DFT results

When InAl3As4 [No. 156] is calculated with r2SCAN, the lowest zone-center optical phonon frequency (negative if imaginary) is 46.20 cm-1.

When CoFeB2 [No. 38] is calculated with PBEsol+SOC, the net magnetic moment μ is 0.2 μ_B/atom.

We ran r2SCAN on Li3UO4 [No. 139] and found that its net magnetic moment μ is 0.1 μ_B/atom.

We ran HSE06 on Ti2Sn [I4/mmm] and found that its average volume per atom is 18 Å³/atom. Measurements on Ti2Sn (P63/mmc) find a volume of 17.81 Å³/atom (diffraction).

We ran SCAN+rVV10 on Au3Hg2In3Te8 [No. 81] (remark: doubtful: it includes the strain energy of another functional's geometry) and found that its formation enthalpy is -0.2 eV atom⁻¹.

When CuAu-ordered Ga2PAs is calculated with HSE06, the calculated lowest direct band-gap energy E_dir is 1.989 eV. Measurements on GaP0.5As0.5 (alloy, F-43m) find a smallest direct gap of 2.04 eV (polycrystal, 1e+17 carriers per cm³, 300 K, electroreflectance).

When Cd2SnSiSb4 [No. 121] is calculated with PBEsol, the incompressibility is 47 GPa.

We ran PBEsol on Ni2In2Ge [No. 164] and found that its formation enthalpy is -0.2 eV atom⁻¹.

When InGaSSe [No. 160] is calculated with HSE06+D3(BJ), the average volume per atom is 24 Å³/atom.

When Nb3Si5As [No. 5] is calculated with HSE06, the average volume per atom is 15 Å³/atom.

When Pb4GeTe5 [No. 139] is calculated with optB88-vdW (remark: doubtful), the hole eff. mass (directional harmonic avg.) is 0.100 m_e.

We ran PET-OMAD-S (machine-learned potential) on Pd5In [P4/mmm] (remark: without LO-TO splitting) and found that its highest-frequency Γ mode without LO–TO splitting is 197 cm-1.

We ran rVV10 on 3R-ZnIn2S4 (+1.5% equibiaxial strain in (0001), other strain components zero) (remark: doubtful: the gap is so narrow that the bands may be crossed or inverted) and found that its calculated lowest direct band-gap energy E_dir is 0.034 eV. Experiment gives unstrained ZnIn2S4 (R3m) a band gap of 2.86 eV (single crystal, optical absorption at room temperature).

We ran PET-OMat-S (machine-learned potential) on B2CSe [No. 122] and found that its average volume per atom is 10 Å³/atom.

When Sc3RuAl2 [No. 123] is calculated with LDA, the calculated energy gap is 0.0 eV.

We ran PBEsol on Sr6SnSiO2 [No. 225] and found that its Θ_D (elastic) is 330.6 K.